Simulation summary

1. Al1 Ca1 F6 In1 (P312): DFT-r2SCAN mean high-frequency relative permittivity 2.310, polarization-averaged long-wavelength refractive index 1.520, birefringence Δn (n<sub>e</sub> − n<sub>o</sub>) -0.011
2. Rb2Na2SeTe (P4mm): DFT-r2SCAN (remark: doubtful) hole effective mass m<sub>h</sub>* harmonically averaged over directions 1.165 m0
3. Co2 Ni1 Ru1 Si8 (P4/mmm), under biaxial strain of +3% in the (001) plane: DFT-r2SCAN a 5.506 Å, c 5.302 Å, crystal density 5.189 g/cc, mean distance to the closest neighbouring atom 2.340 Å, minimum first-shell coordination distance d<sub>min</sub> of Ni 2.342 Å, distance from Ni to its farthest first-shell neighbor 2.342 Å
4. Sn3Ge5 (P-4m2), +1.5% biaxial strain in the (110) plane: rSCAN density of states within about 0.2 eV of the Fermi energy 0.037 states/eV per atom
5. magnesium boron nitride (P4/mmm), under biaxial strain of -0.8% in the (001) plane: MN12-SX theoretical E<sub>g</sub>^dir 1.642 eV
6. Bi1 Sb3 Sc4 Te4 (I4mm): PET-OMat-S (machine-learned potential) ΔH<sub>f</sub> -0.78 eV per atom
7. 3R graphite (carbon): BEEF-vdW (remark: doubtful: it relaxed to a cell whose proportions differ from the given one's by over 8%) average volume per atom 9.6 A^3/atom; vs measured: volume 8.74 Å³/atom (diffraction)
8. ordered Mg<sub>0.2</sub>Cd<sub>0.8</sub>Te (Imm2): r²SCAN+D3(BJ) (remark: doubtful: it includes the strain energy of another functional's geometry) ΔH<sub>f</sub> -0.62 eV per atom
9. ordered Mg<sub>0.5</sub>Zn<sub>0.5</sub>Se (I-42d): DFT-HSE06 theoretical bandgap 3.02 eV
10. Mo2 Pt1 S8 W1 (P-6m2): rVV10 lowest ω<sub>opt</sub>(Γ) (< 0 if imaginary) 15.06 cm⁻¹
11. As2 Na4 Sr1 (R-3m): DFT (LDA) average volume per atom 23.9 A^3/atom
12. ordered Zn<sub>0.5</sub>Hg<sub>0.5</sub>S (P3m1), using the ZnHgSe<sub>2</sub> cell parameters: DFT-HSE06 lowest ω<sub>opt</sub>(Γ) (< 0 if imaginary) 28.80 cm⁻¹
13. Mg2Zn3O5 (I4/mmm), +3% biaxial strain in the (001) plane: DD-r²SCANH theoretical bandgap 4.11 eV; vs measured: Zn0.6Mg0.4O (alloy, wurtzite, P63mc): optical gap 4.35 eV (film, 298 K, approximate, excitonic absorption edge, barrier layers, optical transmittance)
14. Ag1 Br4 Cu2 (I-4): DFT (LDA) (remark: doubtful: it includes the strain energy of another functional's geometry) ΔH<sub>f</sub> -0.50 eV per atom
15. marcasite iron(II) disulfide: DFT-PBEsol average volume per atom 13.0 A^3/atom; vs measured: volume 13.61 Å³/atom (diffraction)
16. strontium thioaluminate (I422), under biaxial strain of -1.6% in the (110) plane: DFT-HSE06 (remark: without LO-TO splitting) highest Γ-point phonon frequency 532 cm⁻¹